As measured, YAlO3 (P63/mmc) at ambient pressure has a volume of 12.34 Å³/atom (diffraction). According to DFT-LDA, cubic perovskite YAlO<sub>3</sub> (Pm-3m, No. 221) (pressurized to 5 GPa) has a volume per atom of 9.5 Å³/atom. At the DFT (PBEsol) level, TaAs (I41md) (+0.5% biaxial strain in the (001) plane) shows a lowest zone-center optical phonon frequency (negative if imaginary) of 119.4 cm^-1.